Calculated properties

According to r2SCAN+rVV10, ScYS3 (space group C2/m) has a calculated band gap of 2.06 eV.
According to HISS, YLaRbKS4 (space group P2/m) has a calculated band gap of 3.77 eV.
According to BLYP, GaZn2V (space group P4/mmm) has a calculated band gap of 0.00 eV.
According to B1WC, B4N3P (space group Cm) has a calculated band gap of 1.79 eV.
At the HSE06+D3(BJ) level, hafnium(IV) selenide (space group R-3m) (at p = 1 GPa) shows a calculated band gap of 0.91 eV. Experimentally, HfSe2 (CdI2-type layered hexagonal, P-3m1) at ambient pressure has a band gap of 1.22 eV (single crystal, 300 K, optical absorption).
According to r2SCAN, scandium orthoaluminate (space group R-3c) has a calculated band gap of 4.51 eV.
At the AM05 level, L10 AuCu (space group P4/mmm) shows a calculated band gap of 0.00 eV.
According to HSEsol, Pt3Pd3La4Ca2 (space group I4/mmm) has a calculated band gap of 0.00 eV.